trigonal FeCoNi in P3m1
functional: EAM (force field)
bulk elastic modulus: 156 GPa
observed: FeCoNi (alloy, Fm-3m): bulk modulus 177 GPa (from single-crystal sound velocities)

orthorhombic ordered Ga0.75Al0.25P0.75Sb0.25 in Pmm2
functional: GFN1-xTB (tight binding)
bulk elastic modulus: 67 GPa

cubic Mg3Bi in Pm-3m, at the lattice parameters of Mg3Sb
functional: DFT-PBEsol
bulk elastic modulus: 54 GPa

rocksalt HfN in Fm-3m
functional: DFT-PBE
bulk elastic modulus: 273 GPa
observed: bulk modulus 306 GPa (rock salt)

Ca2GeO4 in P21/c
functional: DFT-PBEsol
bulk elastic modulus: 74 GPa

Pb3Ge5 in Pm
functional: PET-OMat-S (machine-learned potential)
bulk elastic modulus: 41 GPa

orthorhombic Au2CuSn3 in Cmc21
functional: PET-OMAD-S (machine-learned potential)
bulk elastic modulus: 83 GPa

H2InCrO4 in Pm
functional: MACE-MPA-0 (machine-learned potential)
bulk elastic modulus: 135 GPa